Calculations on Ba3Sr3Zn2CdIn3 (Imm2, No. 44) with DFT-r2SCAN yield a density of states within about 0.4 eV of the Fermi level of 0.704 states/eV per atom. With HISS, we obtain for TaMoN2 (Pmm2, No. 25) (Pmm2 chemical order, 50% hetero-pairs) a density of states within about 0.4 eV of the Fermi level of 0.299 states/eV per atom. With DFT-PBEsol, we obtain for Cu4O3 (I41/amd) (-0.75% uniaxial strain along [100]) a density of states within about 0.4 eV of the Fermi level of 0.443 states/eV per atom, a spin polarisation near the Fermi level of 3.81 % and a largest spin moment on one atom of 0.277 μB. In the lab, unstrained Cu4O3 (I41/amd) shows an ordered moment of 0.46 μB (single crystal, for Cu, single-crystal neutron diffraction). With r²SCAN+SOC, we obtain for vanadium monoxide (R-3m, No. 166) (initial space group C2/m) a density of states within about 0.4 eV of the Fermi level of 0.646 states/eV per atom and an energy relative to the R-3m structure of 0.06 meV/atom. With r²SCAN+D3(BJ), we obtain for HfVPt2S8 (P2/m) a density of states within about 0.4 eV of the Fermi level of 0.352 states/eV per atom, a spin polarisation near the Fermi level of 42.53 % and a largest spin moment on one atom of 1.270 μB. With WC, we obtain for MnHg3Se4 (P-43m, No. 215) (magnetic ordering: ferromagnetic) a density of states within about 0.4 eV of the Fermi level of 0.072 states/eV per atom, a spin polarisation near the Fermi level of 77.33 % and a largest spin moment on one atom of 4.348 μB. With GAM, we obtain for Pd2Cu13 (P-1, No. 2) ((001) biaxial strain, ε = +3%) a density of states within about 0.4 eV of the Fermi level of 0.301 states/eV per atom. With DFT-PBEsol, we obtain for Y3Pd2Al7 (R-3m, No. 166) (-1% axial strain in the [0001] direction) a density of states within about 0.4 eV of the Fermi level of 0.496 states/eV per atom, an energy relative to the unstrained cell of 1.079 meV/atom and a uniaxial stress, positive in tension of -1.696 GPa. Calculations on Ti3VS3Se5 (P3m1) (on the lattice of Mo3VS3Se5) with GAM yield a density of states within about 0.4 eV of the Fermi level of 0.560 states/eV per atom, a spin polarisation near the Fermi level of -5.03 % and a largest spin moment on one atom of 1.158 μB. Calculations on Ta4ReTe10 (Cm, No. 8) ((001) biaxial strain, ε = -1%) with DFT (LDA) yield a density of states within about 0.4 eV of the Fermi level of 0.525 states/eV per atom. Calculations on CrPt5 (Pm, No. 6) (+1.2% axial strain in the [010] direction) with DFT-r2SCAN yield a density of states within about 0.4 eV of the Fermi level of 1.113 states/eV per atom and a largest spin moment on one atom of 3.143 μB. Calculations on PbSi7C3Ge5 (R3m, No. 160) with DFT-PBEsol yield a density of states within about 0.4 eV of the Fermi level of 0.140 states/eV per atom. Calculations on Fe4CoPd3B4 (Amm2, No. 38) with DFT-r2SCAN yield a density of states within about 0.4 eV of the Fermi level of 0.478 states/eV per atom, a spin polarisation near the Fermi level of -45.68 % and a largest spin moment on one atom of 2.973 μB. With DFT-PBEsol, we obtain for VWMoPd (P4mm, No. 99) (P4mm chemical order, 43% hetero-pairs) a density of states within about 0.4 eV of the Fermi level of 0.685 states/eV per atom and an energy relative to the I4mm order of -32.26 meV/atom. With SCAN, we obtain for TaBi2PO10 (Fmmm, No. 69) (pressurized to 8 GPa) a density of states within about 0.4 eV of the Fermi level of 0.250 states/eV per atom. With BEEF-vdW, we obtain for Sc4ZrS (C2/c) (at 1 GPa) a density of states within about 0.4 eV of the Fermi level of 1.067 states/eV per atom. With mTASK, we obtain for Li3NpS4 (Pmmm, No. 47) a density of states within about 0.4 eV of the Fermi level of 0.510 states/eV per atom, a spin polarisation near the Fermi level of 70.94 % and a largest spin moment on one atom of 3.002 μB. With optB88-vdW, we obtain for HfWO4 (I41md) a density of states within about 0.4 eV of the Fermi level of 0.391 states/eV per atom. With DFT-PBEsol, we obtain for MnFe14Co (Cmmm) a density of states within about 0.4 eV of the Fermi level of 0.987 states/eV per atom, a spin polarisation near the Fermi level of 31.28 % and a largest spin moment on one atom of 2.293 μB. Calculations on UFe4Al8 (I4/mmm, No. 139) with DFT-PBEsol yield a density of states within about 0.4 eV of the Fermi level of 0.967 states/eV per atom, a spin polarisation near the Fermi level of 20.82 % and a largest spin moment on one atom of 1.288 μB. When it is measured, the ordered moment is 1.08 μB (single crystal, for Fe, 4.2 K, single-crystal neutron diffraction). Calculations on YCu2Sc2Te2O4 (I4/mmm, No. 139) (in the unit cell of YCu2Bi2Te2O4) with r²SCAN+D3(BJ) yield a density of states within about 0.4 eV of the Fermi level of 0.143 states/eV per atom. Calculations on La3Pd2O7 (I4/mmm, No. 139) with PBEsol+U yield a density of states within about 0.4 eV of the Fermi level of 0.184 states/eV per atom. With SOGGA11, we obtain for LaFeSnN (P4/nmm, No. 129) (magnetic ordering: ferromagnetic) a density of states within about 0.4 eV of the Fermi level of 0.501 states/eV per atom, a spin polarisation near the Fermi level of -26.02 % and a largest spin moment on one atom of 2.148 μB. Calculations on BaSrCuO2F2 (Cmcm, No. 63) with r²SCAN+rVV10 yield a density of states within about 0.4 eV of the Fermi level of 0.113 states/eV per atom.